Calculated properties

compound & symmetry & case & lab value & method & remark & result \\
\hline
IrNi$_3$ & P4/mmm & $\mathrm{Pt_{Ir}}$ defect, 1 in every 8 substituted & - & r²SCAN & - & a 2.594 angstrom; c lattice constant 6.957 angstrom; average distance from the dopant site to its 12 nearest neighbors 2.606 angstrom; volume change per atom 0.270 % \\
LiH$_2$N & - & $\mathrm{Ni_{Li}}$ defect in a sheet, x_Ni = 8.33% & - & DFT-LDA & doubtful & ionisation energy 4.11 eV \\
Rb$_2$NaIrBr$_6$ & P$\bar{3}$m1 & - & - & PET-OMAD-S+D3(BJ) (machine-learned potential) & - & V/N 29.4 A^3/atom \\
Co2Ga2Sn & P-3m1 & - & - & r²SCAN & - & a 4.184 angstrom; c lattice constant 4.871 angstrom; density 8.455 g/cc; average nearest-neighbor distance ⟨d$_{NN}$⟩ 2.411 angstrom; shortest nearest-neighbor distance 2.385 angstrom \\
TaRu$_3$ & - & thin (0001)-oriented layer, ~9 Å thick, outermost Ru replaced by Co & - & HSE & - & calculated E$_g$ 0.00 eV \\
Cs$_2$WOBr$_2$Cl$_3$ & Fmm2 & - & - & PET-MAD-S 1.6 (machine-learned potential) & - & shear sound speed (polycrystalline) 1.200 km/s; Debye temperature from elastic wave velocities 126.0 K \\
TiNbPdZn(110) surface & P4mm & thickness t = 4.0 Å & - & r2SCAN+D3(BJ) & - & WF 4.03 eV \\
SrPt$_2$CuGa(100) surface & I$\bar{4}$m2 & thickness t = 4.2 Å & - & r2SCAN+SOC & doubtful: it includes the strain energy of another functional's geometry & surface energy per unit area 1.11 J m⁻² \\
MoRu$_4$Co(11$\bar{2}$0) surface & P$\bar{6}$m2 & thickness t = 4.0 Å & - & PET-OMat-S (machine-learned potential) & - & surface energy per unit area 2.73 J m⁻² \\
InGa6As7 & Cm & Bi substituting for As (site 5 of 7), 1 in 21 & - & SevenNet-l3i5 (machine-learned potential) & - & energy of substitution 1.06 eV \\
Ta5Fe & P4/mmm & (110) surface, 9.0 Å film & - & r²SCAN & - & N(E) within ~0.2 eV of E$_F$ 0.935 states/eV per atom; spin polarization ratio near the Fermi energy -4.15 %; largest single-site spin moment (m$_{max}$) 1.755 Bohr magnetons \\
W$_3$Mo$_2$S$_5$Se$_5$ & Cm & - & - & HISS & - & reciprocal of the direction-averaged inverse hole effective mass 0.682 mₑ \\
V$_2$GaC(10$\bar{1}$0) surface & P6$_3$/mmc & thickness t = 5.0 Å & - & r²SCAN & - & WF 4.49 eV \\
CdSnS2 & P4/mmm & neutral Sn vacancy, 32-atom cell, from the pure elements & - & r2SCAN+D3(BJ) & - & formation energy 0.27 eV \\
Rh4NiIn5 & P4/mmm & (110) surface, 8.8 Å film & - & SevenNet-l3i5 (machine-learned potential) & - & surface energy per unit area 0.87 J m⁻² \\
Rb$_2$CuAuCl$_2$Br$_4$(100) surface & I4/mmm & thickness t = 14.8 Å & - & HSE & doubtful: it includes the strain energy of another functional's geometry & surface energy per unit area 0.09 J m⁻² \\
CuAu-ordered copper indium sulfide & - & - & CuInS2 (I-42d): volume 21.04 Å³/atom (diffraction) & r²SCAN & - & V/N 21.2 A^3/atom \\
Sr$_5$N$_2$Se$_2$ & C2/m & - & - & GGA-PBEsol & doubtful & static dielectric constant 19.1 \\
Ca$_4$ZrPd$_5$ & - & thin (110)-oriented layer, ~10 Å thick ({110} of the parent cubic lattice), outermost Ca replaced by La & - & HISS & - & calculated E$_g$ 0.00 eV \\
In$_2$PAs(010) surface & Pmc2$_1$ & thickness t = 21.9 Å & - & HLE17 & - & ionisation energy 6.09 eV \\
MnCo$_2$Al(110) surface & Fm$\bar{3}$m & thickness t = 6.0 Å & - & GGA-PBEsol & - & surface energy per unit area 2.72 J m⁻² \\
Zn$_2$Si$_3$O$_8$ & C2/m & neutral $\mathrm{V_{Zn}}$ defect, 26-atom supercell, referenced to the pure elements & - & optB88-vdW & doubtful: it includes the strain energy of another functional's geometry & formation energy 4.76 eV \\
Hf$_2$PtSe$_4$Te$_2$ & Cm & 2D sheet, 2L & - & rVV10 & - & cleavage energy 0.44 J m⁻² \\
TiVAl$_2$ & P4/mmm & $\mathrm{Hf_{Ti}}$ defect, 1 in every 9 substituted & - & r²SCAN & - & N(E) within ~0.4 eV of E$_F$ 0.690 states/eV per atom \\